DFT results

1. HfV (Pm-3m): WC volume 17.6 Å^3/atom
2. Ba2CaTeO6 (Fm-3m): GGA-PBEsol volume 14.7 Å^3/atom
3. Ag$_{2}$CaS$_{2}$ (P$\bar{3}$m1): r²SCAN volume 20.7 Å^3/atom
4. AsCaMg$_{2}$P (P3m1): r2SCANh volume 22.3 Å^3/atom
5. GeLi$_{9}$Si$_{2}$ (Immm): LDA volume 13.8 Å^3/atom
6. I$_{5}$K$_{3}$Na$_{2}$ (Immm): HSE volume 41.0 Å^3/atom
7. In$_{3}$Ir$_{2}$Mg$_{3}$Pd (P$\bar{6}$2m): GGA-PBEsol volume 17.7 Å^3/atom
8. Ge$_{4}$Ni$_{6}$Ti (P$\bar{6}$m2): HSE volume 12.6 Å^3/atom
9. MoP$_{2}$ (Cmc2$_{1}$): r²SCAN volume 14.8 Å^3/atom
10. Hf$_{2}$MoPtSi$_{2}$ (Pmc2$_{1}$): GGA-PBEsol volume 16.1 Å^3/atom
11. CdHg$_{2}$MgSe$_{4}$ (P4mm): PET-OMat-S (machine-learned potential) volume 23.8 Å^3/atom
12. BSb$_{2}$TiZr$_{5}$ (Amm2): GGA-PBEsol volume 19.4 Å^3/atom
13. SSeTeY$_{2}$ (Cm): r2SCAN+D3(BJ) volume 29.3 Å^3/atom
14. Ba2Sr2SeTe3 (Cmmm): PET-OMAD-S (machine-learned potential) volume 37.4 Å^3/atom
15. Cd$_{2}$SSe (Pmc2$_{1}$): Stillinger-Weber (force field) volume 26.2 Å^3/atom
16. Ni$_{7}$Zr$_{2}$ (C2/m): r²SCAN volume 12.6 Å^3/atom [expt.: volume = 12.76 Å³/atom (diffraction)]
17. AlC$_{3}$In$_{2}$N$_{3}$Si$_{3}$ (P31m): GGA-PBEsol volume 11.8 Å^3/atom
18. Sr4Bi2S (I4/mmm): AM05 volume 37.2 Å^3/atom
19. BiBr$_{6}$CsSn (P$\bar{3}$1c): PET-OMAD-S+D3(BJ) (machine-learned potential) (remark: doubtful: it relaxed to a cell whose proportions differ from the given one's by over 8%) volume 38.4 Å^3/atom
20. Au$_{8}$Cu$_{2}$Mn (C2/m): MACE-MPA-0 (machine-learned potential) volume 16.9 Å^3/atom
21. Cl$_{6}$Cu$_{2}$Sn (R$\bar{3}$): HSE06+D3 volume 24.2 Å^3/atom
22. Al$_{9}$NiPt$_{5}$ (R3): GGA-PBEsol volume 15.5 Å^3/atom
23. C$_{2}$MoW (Imm2): r2SCAN+rVV10 volume 10.3 Å^3/atom
24. Ca$_{2}$Ga$_{6}$Y (P6/mmm): GGA-PBEsol volume 20.7 Å^3/atom